Computed values

crystal	symmetry	system	expt.	method	remark	result
Pt1 Se4 V1	C2/m	-	-	optB88-vdW	-	magnetic moment per atom 0.20 Bohr magnetons per atom
Ga2 Zr3	P4/mbm	-	-	PBE	-	electronic DOS in a window of about ±0.2 eV centered on the Fermi energy 1.107 states/eV per atom
Sc3BN4	Pm	at 9 GPa	-	r2SCAN	-	calculated E_gap 1.07 eV
Al2 Ga4 N5 Sb1	Pm	-	-	RPBE+D3	-	calculated E_gap 0.00 eV
Hf1 Se4 Ta1	-	ultrathin sheet	-	PBE	-	electronic DOS in a window of about ±0.2 eV centered on the Fermi energy 0.358 states/eV per atom
Sn1 Ti2	P6_3/mmc	biaxial ε_∥ = +0.5%, (0001) plane	-	PBE	-	calculated E_gap 0.00 eV
Al1 Ga1 In1 P3	Imm2	-	-	PET-OMAD-S (machine-learned potential)	without LO-TO splitting	top zone-centre optical mode 422 cm-1
Sr2PdO3	Immm	-1% uniaxial strain along [001]	-	WC	without LO-TO splitting	top zone-centre optical mode 653 cm-1
C5 Ge3 Si4 Sn4	Pm	-	-	r2SCAN	-	electronic DOS in a window of about ±0.4 eV centered on the Fermi energy 0.117 states/eV per atom
Hf1 O4 Si1	F-43m	biaxial ε_∥ = -2.4%, (001) plane	unstrained Hf1 O4 Si1 (I41/amd): volume 10.73 Å³/atom (diffraction)	PBEsol	-	cell volume per atom 22.8 Å^3/atom
Re1 S4 Ti1	P-6m2	-	-	r2SCAN+rVV10	doubtful: it includes the strain energy of another functional's geometry	formation enthalpy -0.92 eV/atom
As1 Ba1 Hg2 P1	P4mm	-	-	r2SCAN	-	cell volume per atom 30.4 Å^3/atom
Li3Hg	Fm-3m	-	-	MS2	-	lowest zone-center optical phonon frequency (negative if imaginary) 175.3 cm-1
Pt2CuAl	P4/mmm	+3.6% uniaxial strain along [001], other dimensions held	-	r2SCAN+rVV10	-	calculated E_gap 0.00 eV
Re2 Ta1 Ti1	Pmmm	-	-	PBEsol	-	cell volume per atom 15.3 Å^3/atom
Sb2SeTe2	-	sheet, -3% biaxial strain in its plane	-	PBE+D3(BJ)	doubtful	IP 4.55 eV
Bi2 Fe1 O6 Ru1	R3	-	-	HSEsol	doubtful	largest single-site spin moment (m_max) 4.128 Bohr magnetons
Al1 Ba1 H1 Si1	P3m1	biaxial ε_∥ = +0.5%, (0001) plane	-	LDA (VWN)	-	m_e* 0.28 m0
CuGaAsCl	I212121	-	-	PBE+D3(BJ)	doubtful: the gap is so narrow that the bands may be inverted	hole effective mass (harmonic mean over directions) 0.956 m0
Ba1 In2	P4/nmm	-1.5% strain applied along the [110] axis	-	PBE+D3	-	cell volume per atom 33.8 Å^3/atom
CrW2CN2	Amm2	-	-	PBEsol	-	electronic DOS in a window of about ±0.2 eV centered on the Fermi energy 0.445 states/eV per atom
Sn2Si2SO7	Cm	-	-	PBE	-	cell volume per atom 13.5 Å^3/atom
Ba2 O6 Ti1 Zr1	P4/mmm	-	-	r2SCAN	-	cell volume per atom 13.8 Å^3/atom
Sn3Si	P3m1	-	-	PET-OMat-S (machine-learned potential)	-	lowest zone-center optical phonon frequency (negative if imaginary) 36.56 cm-1